Simulation summary

Within GFN1-xTB (tight binding), cubic SnSi7 (P-43m, cubic) is found to have a bulk modulus of 85 GPa.
Within r²SCAN, hexagonal SiGe (P63/mmc, hexagonal) (remark: doubtful) is found to have a bulk modulus of 83 GPa.
orthorhombic ZnMgO2 (Pmn21, orthorhombic) was studied in PBE, where its bulk modulus equals 113 GPa.
tetragonal InLuN2 (P4/mmm, tetragonal) was studied in PET-OMAD-S (machine-learned potential), where its bulk modulus equals 133 GPa.
Within PET-OMat-S (machine-learned potential), hexagonal Sn2AgAu (P-6m2, hexagonal) is found to have a bulk modulus of 62 GPa.
In2BP3 (P3m1) was studied in MACE-MPA-0 (machine-learned potential), where its bulk modulus equals 71 GPa.
orthorhombic NbWO4 (Pmmm, orthorhombic) was studied in CHGNet 0.3.0 (machine-learned potential) (remark: doubtful: it relaxed to a cell whose proportions differ from the given one's by over 8%), where its bulk modulus equals 169 GPa.
cubic RuV6Ge (Pm-3, cubic) was studied in MACE-MPA-0 (machine-learned potential), where its bulk modulus equals 194 GPa.
Within Stillinger-Weber (force field), tetragonal Hg3S2Te (I-4m2, tetragonal) (in the unit cell of Cd3S2Te) is found to have a bulk modulus of 56 GPa.
Within MEAM (force field), hexagonal Co9Fe (P-6m2, hexagonal) is found to have a bulk modulus of 198 GPa.
monoclinic Bi6Nb5Ta (Cm, monoclinic) was studied in PET-MAD-S 1.6 (machine-learned potential), where its bulk modulus equals 123 GPa.
Within EAM (force field), CoPt2Ni (Cmmm) (remark: not the ground state) is found to have a bulk modulus of 224 GPa.
monoclinic AlMn2Sb (P21, monoclinic) was studied in PET-OMat-S (machine-learned potential), where its bulk modulus equals 109 GPa.
Within PET-OMat-S (machine-learned potential), trigonal Mg3Se2Te (P-3m1, trigonal) is found to have a bulk modulus of 55 GPa.
Within SevenNet-l3i5 (machine-learned potential), monoclinic ZrHfS4 (P21/m, monoclinic) is found to have a bulk modulus of 72 GPa.
pyrite-type CdSe2 (Pa-3, cubic) was studied in LDA, where its bulk modulus equals 64 GPa.
Within r²SCAN, L12 Sn3La is found to have a bulk modulus of 59 GPa. Measurements on it find a bulk modulus of 51.5 GPa (295 K, from elastic constants of the neutron phonon dispersion).
trigonal Bi3Al2In (P3m1, trigonal) was studied in PET-MAD-S 1.6 (machine-learned potential), where its bulk modulus equals 42 GPa.
Within r²SCAN, InSb-I is found to have a bulk modulus of 43 GPa. Experiment gives it a bulk modulus of 46 GPa (zincblende).
spinel CdCr2Se4 (Fd-3m) was studied in PBEsol, where its bulk modulus equals 76 GPa. As measured, it has a bulk modulus of 81 GPa (powder, 300 K, synchrotron XRD in helium).
CdFe4P4S (I4/mmm) was studied in MACE-MPA-0 (machine-learned potential), where its bulk modulus equals 48 GPa.
Within r²SCAN, L12 CdPt3 is found to have a bulk modulus of 212 GPa.
Within SevenNet-l3i5 (machine-learned potential), orthorhombic MoWN2 (Pmma, orthorhombic) is found to have a bulk modulus of 348 GPa.
Within EAM (force field), rhombohedral Ni4Ta3 (R-3, rhombohedral) is found to have a bulk modulus of 197 GPa.
trigonal PbIn6Au2 (P-3m1, trigonal) was studied in SevenNet-0 (machine-learned potential), where its bulk modulus equals 40 GPa.
cubic Ga4ZnCdO8 (F-43m, cubic) was studied in MACE-MPA-0 (machine-learned potential), where its bulk modulus equals 158 GPa.
tetragonal WHfC2 (P4/mmm, tetragonal) was studied in PBE, where its bulk modulus equals 297 GPa.
TaTe4 (P4/mcc) was studied in PET-OMAD-S (machine-learned potential), where its bulk modulus equals 34 GPa.
Within PBE, TaCu (P4/mmm) is found to have a bulk modulus of 176 GPa.
hexagonal VN (P63mc, hexagonal) was studied in PBEsol, where its bulk modulus equals 249 GPa. When VN (Fm-3m) is measured, the bulk modulus is 268 GPa (single crystal, film, Voigt-Reuss-Hill average of measured single-crystal elastic constants).
Within PBEsol, cubic PbTiO3 (Pm-3m) is found to have a bulk modulus of 190 GPa. Measurements on PbTiO3 (P4mm) find a bulk modulus of 81.56 GPa.
Within SevenNet-0 (machine-learned potential), Y2AlN3 (P63mc) is found to have a bulk modulus of 126 GPa.